{"formula": "Bi2ClDyO4", "sg": "P4/mmm, tetragonal", "xc": "r²SCANh", "volume [Å³/atom]": 16.6, "experimental value": "volume 16.52 Å³/atom (diffraction)"}
{"formula": "Fe19O48Si12", "sg": "P-1, triclinic", "xc": "r²SCAN+U", "volume [Å³/atom]": 11.0}
{"formula": "Br2Nd2S", "sg": "R-3m, rhombohedral", "xc": "rev-vdW-DF2", "volume [Å³/atom]": 28.5}
{"formula": "CrS3Sb", "sg": "Pnma, orthorhombic", "xc": "r²SCAN+rVV10", "volume [Å³/atom]": 20.3}